Computed values

| crystal | symmetry | case | method | result | experimental value |
|---|---|---|---|---|---|
| Fe2OCl4 | C2/m | - | r2SCAN+U+rVV10 | mass per unit volume 3.13 g/cm³; decomposition energy (negative if stable) 67 meV per atom | - |
| Pb2CdF6 | P-62m | - | optB86b-vdW | net magnetization 0.00 μB/atom | - |
| MnCuP | Pnma | - | hybrid DFT (HSE06) | HSE06 band gap 0.48 eV | - |
| cubic quadruple perovskite PrMn7O12 | - | - | r2SCAN+U | formation energy per atom -2.25 eV atom⁻¹ | - |
| CsCuI3 | I4/mmm | - | hybrid DFT (HSE06) | calculated E_g (direct) 0.75 eV | - |
| CsLuS2 | P63/mmc | - | DFT (r2SCAN) | net magnetization 0.00 μB/atom | - |
| Y2MgO2Br4 | P21/m | - | DFT (r2SCAN) | shear modulus G 20 GPa; Young's modulus (Y) 48 GPa | - |
| CaYAlO4 | I4mm | - | G0W0 with the Bethe-Salpeter equation (from r2SCAN) | lowest direct excitonic transition energy from G₀W₀ and the Bethe–Salpeter equation 6.21 eV; calculated binding energy of the exciton associated with the optical gap 0.49 eV | - |
| δ-AlO(OH) | Pmn21 | - | r2SCAN+D4 | atomic volume 7.0 Å³ per atom | volume 7.05 Å³/atom (diffraction) |
| NaCaIr2As2 | P21 | no spin | DFT (r2SCAN) | atomic volume 21.0 Å³ per atom | - |
| La5Mg2Rh3 | I213 | no spin | DFT (r2SCAN) | atomic volume 26.4 Å³ per atom | - |
| PdO2 | Pbcn | - | DFT-PBE | bulk modulus B 186 GPa | - |
| chalcopyrite AgGaSe2 | I-42d | - | r2SCAN+D4 | formation energy per atom -0.53 eV atom⁻¹ | formation enthalpy -0.6203 eV/atom (298 K, EMF) |
| CaPtSi | P21/c | - | DFT (r2SCAN) | atomic volume 19.9 Å³ per atom | - |
| CsCaSb | P4/nmm | - | DFT (r2SCAN) | calculated energy gap 2.09 eV | - |
| Ti(TeO3)2 | P21 | - | hybrid DFT (HSE06) | calculated energy gap 4.12 eV | - |
| Cs2GeBr2Cl2 | I4/mmm | - | DFT (r2SCAN) | atomic volume 37.3 Å³ per atom | - |
| CrTe2 | Pa-3 | - | DFT (r2SCAN) | mass per unit volume 6.78 g/cm³; decomposition energy (negative if stable) 78 meV per atom; cohesive energy of the solid 2.98 eV atom⁻¹; density of states at the Fermi level 0.28 per eV per atom | - |
| MnOs2O6 | R3 | - | r2SCAN+U | net magnetization 0.56 T; energy advantage of parallel spin alignment over the best alternative arrangement 66 meV per magnetic atom | - |
| CoBr2·2H2O | C2/m | - | r2SCAN+U+rVV10 | spin-spiral energy gain over the lowest collinear state 0.2 meV per magnetic atom; spin-spiral wavelength λ 23 Å; departure from collinearity between the closest mutually rotated neighbouring moments in the spiral 33 °; turn angle per unit length of the magnetic spiral 157 ° per nm | - |
| Cs3TaSnAs4 | C2/m | - | DFT (r2SCAN) | net magnetization 0.00 μB/atom | - |
| Ni2O3 | R-3c | - | DFT (r2SCAN) | mass per unit volume 6.17 g/cm³; cohesive energy of the solid 4.63 eV atom⁻¹; density of states at the Fermi level 0.322 per eV per atom | Ni2O3 (phase not stated): density 4.83 g/cm³ |
| Mg5O4Te | P4/nmm | - | r2SCAN+rVV10 | net magnetization 0.00 μB/atom | - |
| CrNbO4 | I41md | - | r2SCAN+U | calculated E_g (direct) 2.30 eV | CrNbO4 (alloy, P42/mnm): band gap 2.39 eV (UV-vis diffuse reflectance) |